Simulation summary

compound & symmetry & system & functional & remark & result & expt. \\
\hline
BaSr2O3 (barium strontium oxide) & P-3m1, trigonal & - & r2SCAN+D3(BJ) & - & lowest optical phonon frequency at Γ (imaginary shown as negative) 68.79 1/cm; ε∞ (isotropic average) 3.683; orientationally averaged refractive index in the long-wavelength limit 1.919; birefringence (ne − no) -0.002 & - \\
VZrCrRu & P4mm & - & LAK & doubtful: it includes the strain energy of another functional's geometry & formation energy from the elements -0.14 eV/atom & - \\
KYIn2I6 & R3 & - & DFT (r2SCAN) & doubtful: two programs disagree under PBEsol & me* 1.64 m_e & - \\
KAgC2 (potassium silver carbide) & P4/mmm, tetragonal & under biaxial strain of -2.25% in the (110) plane, other dimensions fixed & DFT (r2SCAN) & without LO-TO splitting & highest Γ-point phonon frequency 2081 1/cm & unstrained KAgC2 (P4/mmm): highest zone-centre phonon = 1963 cm⁻¹ (Raman) \\
Cu2Ag3 & Immm & - & hybrid DFT (HSE06) & - & atomic volume 15.5 A^3/atom & - \\
LuIr & P63/mmc & -1.2% uniaxial strain along [0001] & hybrid DFT (HSE06) & - & calculated band gap 0.00 eV & - \\
Cd2Mg2STe3 & Cm, monoclinic & at p = 0.5 GPa & DFT (PBEsol) & doubtful & ε∞ (isotropic average) 6.627; orientationally averaged refractive index in the long-wavelength limit 2.574 & - \\
AuAlS2 (gold aluminum sulfide) & I-42d, tetragonal & - & DFT-LDA & without LO-TO splitting & highest Γ-point phonon frequency 458 1/cm & - \\
4H-zinc monosulfide & P63mc, hexagonal & at p = 7.5 GPa & GW (G0W0@HSE06) & - & calculated lowest direct band-gap energy E_dir 4.277 eV & ZnS (4H, P63mc) at ambient pressure: band gap = 3.85 eV \\
ordered Ga0.4Al0.6As & Cm, monoclinic & - & HSE03 & - & calculated band gap 1.93 eV & - \\
zirconium chloride (ZrCl4) & I-42m, tetragonal & - & HSE06+BSE & - & lowest direct exciton binding energy 2.666 eV; energy of the first bright exciton 3.503 eV; refractive index n at 589 nm with electron-hole interaction 1.804 & - \\
Ba4P2IBr & P2/m, monoclinic & - & LAK & - & formation energy from the elements -1.81 eV/atom & - \\
KHg2GaTe4 & I-42m & - & DFT (r2SCAN) & - & ρ 5.959 g/cm^3; mean nearest-neighbour (NN) spacing 2.778 Å; a-axis length 7.473 Å; c-axis lattice parameter 10.18 Å; average of the 4 shortest interatomic distances from the K site 3.384 Å & - \\
tetragonal scheelite bismuth vanadium tetraoxide & - & ε_biax = +2% in the (001) plane & hybrid DFT (HSE06) & - & calculated band gap 3.31 eV & - \\
Ta8MnMo & P-1 & at 10 GPa & hybrid DFT (HSE06) & - & calculated band gap 0.00 eV & - \\
intermetallic Ti3WZn2 & P4/mmm, tetragonal & keeping the Ti3WAl2 lattice & DFT (PBEsol) & - & intrinsic resistivity at 300 K 39.0 uOhm cm & - \\
AsSeI & P3m1, trigonal & - & rev-vdW-DF2 & doubtful & average κL at 300 K 2.755 W/(m K); c-axis phonon thermal conductivity κph at T = 300 K 0.947 W/(m K); direction-averaged lattice contribution to the thermal conductivity at 300 K with every element isotopically pure 2.761 W/(m K) & - \\
LiSrN (lithium strontium nitride) & P42/mmc, tetragonal & - & DFT (PBEsol) & - & atomic volume 17.6 A^3/atom & - \\
InAgC4P2N2 & Cmm2, orthorhombic & - & PET-OMAD-S (machine-learned potential) & - & atomic volume 30.0 A^3/atom & - \\
barium silicide (BaSi2) & P4332, cubic & ε_biax = -1% in the (111) plane & HISS & - & atomic volume 24.7 A^3/atom & unstrained BaSi2 (P-3m1): volume = 25.20 Å³/atom (diffraction) \\
RbNa2H3 (rubidium sodium hydride) & Immm, orthorhombic & - & mBEEF & - & formation energy from the elements -0.29 eV/atom & - \\
intermetallic Ti3Cu4 & I4/mmm, tetragonal & - & DFT (r2SCAN) & - & a-axis length 3.114 Å; c-axis lattice parameter 19.78 Å; ρ 6.887 g/cm^3; mean nearest-neighbour (NN) spacing 2.574 Å & a = 3.126 Å (Ti3Cu4 type) \\
VZrSe2Te2 & P3m1, trigonal & - & DFT-LDA & - & atomic volume 22.9 A^3/atom & - \\
Zr2GaS4 (zirconium gallium sulfide) & P2/m, monoclinic & - & DFT (PBEsol) & - & formation energy from the elements -1.34 eV/atom & - \\